intermetallic NbV5W4(110) [P4/mmm, No. 123], 8.6 Å thick by MACE-MPA-0 (machine-learned potential) => surface energy per unit area 2.7 J/m^2
Ga2AlTe3 [C2/m], neutral Te vacancy (next to 3 Ga), 36-atom cell by DSH => calculated max. energy gap near EF 1.691 eV, calculated gap between the highest occupied and lowest unoccupied levels 1.691 eV
intermetallic Ni5Cu(110) [P4/mmm, No. 123], 3.5 Å thick by MEAM (force field) => surface energy per unit area 1.8 J/m^2
MnCoGe [Pnma], (010) surface, 3.7 Å film by PBEsol => surface energy per unit area 2.0 J/m^2
HfNbTi3C5 [R3m], neutral H interstitial, 40-atom cell, from the pure elements by r²SCAN => energy of formation 0.9 eV
magnesium copper nickel germanide (Mg2CuNiGe2) [Ibam, No. 72], (010) face, 18.5 Å thick by r²SCAN => surface energy per unit area 0.9 J/m^2
HfTeH2(11-20) [R3m, No. 160], 10.6 Å thick by HSE06 => E_vac − E_CBM 3.5 eV
zinc oxide (ZnO) [R3m, No. 160], (11-20) face, 8.1 Å thick by HISS => calculated bandgap 3.8 eV [observed: bulk ZnO (P63mc): band gap = 3.37 eV (300 K)]
intermetallic W2Fe3Al2 [R3m, No. 160] by M08-SO => calculated max. energy gap near EF 2.666 eV, calculated gap between the highest occupied and lowest unoccupied levels 2.666 eV
intermetallic NiAl8 [I4/mmm, No. 139], Si substitutional on Al (Si_Al) (next to 11 Al and 1 Ni), 1-in-24 replacement by WC (remark: doubtful: it includes the strain energy of another functional's geometry) => substitution energy E_sub 0.2 eV
PbZrO3 [P21/c] by PBEsol => average volume per atom 15 Å³/atom [observed: PbZrO3 (Pbam): volume = 14.27 Å³/atom (100 K, diffraction)]
Ag5Cu2 [R-3m], Zn substituting for Ag (site 1 of 3), 1 in 20 by GAM (remark: doubtful) => substitution energy E_sub -0.2 eV
barium titanium tantalum oxide (Ba2TiTaO6) [Fm-3m, No. 225] by r2SCAN+SOC (remark: doubtful) => density of states N(E) averaged over approximately EF ± 0.4 eV 0.232 states/eV per atom
intermetallic Sr3Au2Sn2(001) [C2/m, No. 12], 22.7 Å thick by r²SCAN => density of states N(E) averaged over approximately EF ± 0.2 eV 0.653 states/eV per atom
francium iron fluoride (Fr3FeF6) [Fm-3m, No. 225], (110) face, 10.1 Å thick by r2SCAN+rVV10 => E_vac − E_CBM 3.2 eV
intermetallic Pd3Au3Cu2 [Immm, No. 71] by rev-vdW-DF2 => density of states N(E) averaged over approximately EF ± 0.2 eV 0.358 states/eV per atom